Computed values

formula & space group & method & remark & highest phonon wavenumber at q = 0 (without LO–TO splitting) [cm^-1] & expt. \\
\hline
cubic ordered Mg0.25Zn0.75S & P-43m, #215 & HSEsol & without LO-TO splitting & 369 & - \\
LiGaSn2Se6 & Cc & HSEsol & without LO-TO splitting & 280 & - \\
rhombohedral LiNO3 & R-3c, #167 & r2SCANh & without LO-TO splitting & 1443 & highest zone-centre phonon 1385 cm⁻¹ (single crystal, polarized Raman spectroscopy) \\
chalcopyrite AgAlTe2 & - & HSE06 & without LO-TO splitting & 318 & - \\
triclinic GeNiO2 & P1, #1 & r2SCAN+U & without LO-TO splitting & 763 & - \\
monoclinic HgMg2Se3 & Cc, #9 & r2SCANh & without LO-TO splitting & 300 & - \\
CuPt-ordered GaAlAs2 & R3m & r2SCANh & without LO-TO splitting & 368 & - \\
monoclinic Cu5O10V2 & P2_1/c, #14 & r2SCAN+U & without LO-TO splitting & 983 & - \\